* TaCl4 in C2/m: r2SCAN+D3 atomic volume 25 A^3/atom [measured: volume = 24.57 Å³/atom (diffraction)]
* gadolinium calcium oxyborate (Ca4GdO(BO3)3) in Cm, no. 8: r2SCANh atomic volume 12 A^3/atom [measured: volume = 12.49 Å³/atom (diffraction)]
* gaspéite (nickel carbonate): HSEsol atomic volume 9 A^3/atom [measured: volume = 9.05 Å³/atom (diffraction)]
* zirconium silicate (ZrSiO4) in I41/amd, no. 141: LAK atomic volume 11 A^3/atom [measured: volume = 10.88 Å³/atom (diffraction)]
* In2Li2SiS6 in Cc, no. 9: vdW-DF3-opt2 atomic volume 22 A^3/atom [measured: volume = 21.87 Å³/atom (296 K, diffraction)]
* Au3Ho in Pmmn, no. 59: r²SCAN atomic volume 19 A^3/atom [measured: volume = 19.13 Å³/atom (diffraction)]
* Co2VGa in Fm-3m: r2SCAN+rVV10 atomic volume 12 A^3/atom [measured: volume = 12.08 Å³/atom (diffraction)]
* Na2CdGe2Se6 in Cc: r²SCAN atomic volume 28 A^3/atom [measured: volume = 27.11 Å³/atom (296 K, diffraction)]
* CdI2-type titanium dichloride in P-3m1, no. 164: optB88-vdW atomic volume 21 A^3/atom
* C15 V2Hf in Fd-3m, no. 227: PET-OMat (a learned potential that was trained on PBE), at its own relaxed structure and not DFT's (remark: in space group I4_1/amd) atomic volume 16 A^3/atom [measured: volume = 16.54 Å³/atom (diffraction)]
* strontium gallate (SrGa2O4) in P21/c, no. 14: revPBE atomic volume 15 A^3/atom [measured: volume = 14.42 Å³/atom (diffraction)]
* Cr7C3 in Pnma: vdW-DF-cx atomic volume 9 A^3/atom [measured: volume = 9.63 Å³/atom (diffraction)]
* zinc manganite (ZnMn2O4) in I41/amd, no. 141: HSE06+D3 atomic volume 11 A^3/atom [measured: volume = 10.80 Å³/atom (diffraction)]
* AgY in Pm-3m, no. 221: BLYP atomic volume 25 A^3/atom [measured: volume = 23.52 Å³/atom (diffraction)]
* A15 AlMo3 in Pm-3n, no. 223: r²SCAN atomic volume 15 A^3/atom
* YbAs in Fm-3m: r²SCAN atomic volume 24 A^3/atom [measured: volume = 23.12 Å³/atom (diffraction)]
* Sr2Si5N8 in Pmn21: PBE atomic volume 12 A^3/atom
* wurtzite-stannite Cu2CdGeS4 in Pmn21: r2SCAN+D4 atomic volume 20 A^3/atom [measured: volume = 19.85 Å³/atom (diffraction)]
* GdFeO3-type TiYO3: vdW-DF3-opt2 atomic volume 11 A^3/atom [measured: volume = 11.47 Å³/atom (127 K, diffraction)]
* LLF (LiLuF4) in I41/a, no. 88: r2SCAN+D3 atomic volume 11 A^3/atom
* OsNaO3 in Pnma, no. 62: rVV10 atomic volume 11 A^3/atom
* silver (Ag): vdW-DF2 atomic volume 20 A^3/atom [measured: volume = 17.06 Å³/atom (diffraction)]
* Zn2Mo3O8 in P63mc: revPBE atomic volume 12 A^3/atom [measured: volume = 11.06 Å³/atom (293 K, diffraction)]
* ThCr2Si2-type Pd2LaAs2: PBEsol atomic volume 19 A^3/atom